{"formula": "B2 RuSi", "xc": "DFT (LDA)", "V/N [Å^3/atom]": 12.1}
{"formula": "CdIn2S4", "sg": "Fd-3m, no. 227", "xc": "MS2", "directional harmonic mean hole mass ⟨1/mh*⟩⁻¹ [m_e]": 0.970, "expt.": "hole mass 0.3 m_e"}
{"formula": "ordered Ga0.5Al0.5As", "sg": "P3m1, no. 156", "case": "under 2 GPa", "xc": "GW (G₀W₀@PBE)", "calculated bandgap energy [eV]": 1.65}
{"formula": "zinc-blende InSb", "sg": "F-43m", "xc": "PBEsol0", "calculated min. direct gap [eV]": 0.730, "expt.": "band gap 0.16 eV"}
{"formula": "Zr2RuSi", "sg": "P63/mmc, no. 194", "xc": "PET-MAD-S 1.6 (machine-learned potential)", "lowest optical phonon frequency at Γ (imaginary shown as negative) [cm⁻¹]": 70.70}
{"formula": "YScSb2", "sg": "P4/mmm, no. 123", "xc": "DFT (PBEsol)", "isotropic aggregate VS [km/s]": 2.524, "Debye temperature from elastic wave velocities [K]": 279.6}
{"formula": "antifluorite Li2Te", "sg": "Fm-3m, no. 225", "xc": "DFT (LDA)", "polycrystalline longitudinal sound velocity [km/s]": 3.931, "isotropic aggregate VS [km/s]": 2.342, "Debye temperature from elastic wave velocities [K]": 277.3}
{"formula": "TiSe2", "sg": "Pbcn", "xc": "DFT (r2SCAN)", "calculated bandgap energy [eV]": 0.19, "expt.": "TiSe2 (1T, normal state (1x1x1), P-3m1): band gap 0.08 eV (300 K, ARPES)"}
{"formula": "GaBAs2", "sg": "R3m", "xc": "DFT (r2SCAN)", "formation energy from the elements [eV per atom]": -0.06}
{"formula": "NaCl-type CaTe", "case": "(111)-plane biaxial strain: -1%", "xc": "DFT (PBEsol)", "polycrystalline longitudinal sound velocity [km/s]": 4.142, "isotropic aggregate VS [km/s]": 2.408, "Debye temperature from elastic wave velocities [K]": 253.9}
{"formula": "Rb", "sg": "Im-3m, no. 229", "xc": "PET-OMAD-S (machine-learned potential)", "elastic modulus C11 [GPa]": 4.37, "elastic modulus C12 [GPa]": 4.27, "elastic modulus C44 [GPa]": 1.75, "expt.": "C11 2.96 GPa (bcc), C12 2.44 GPa (single crystal, 298 K), C44 1.7 GPa (bcc, 298 K)"}
{"formula": "Ge5Si", "sg": "P3m1, no. 156", "case": "(11-20)-plane biaxial strain: +2.25%", "xc": "DFT (PBEsol)", "lowest optical phonon frequency at Γ (imaginary shown as negative) [cm⁻¹]": 56.79}
{"formula": "Au2S", "sg": "Pn-3m, no. 224", "xc": "MACE-MPA-0 (machine-learned potential)", "V/N [Å^3/atom]": 25.1, "expt.": "volume 21.09 Å³/atom (diffraction)"}
{"formula": "Li2MgPb", "sg": "Fm-3m, no. 225", "xc": "DFT (PBEsol)", "V/N [Å^3/atom]": 19.1, "expt.": "volume 19.49 Å³/atom (diffraction)"}
{"formula": "rock salt MgS", "case": "(001)-plane biaxial strain: +1%", "xc": "RPBE", "directional harmonic mean hole mass ⟨1/mh*⟩⁻¹ [m_e]": 0.512, "strain energy per atom [meV/atom]": 1.531, "⟨σ∥⟩ (tension positive) [GPa]": 1.354}
{"formula": "NaSbF6", "sg": "Fm-3m", "case": "+3% uniaxial strain along [111], other dimensions held", "xc": "DFT (LDA)", "conduction-band effective mass [m_e]": 0.84}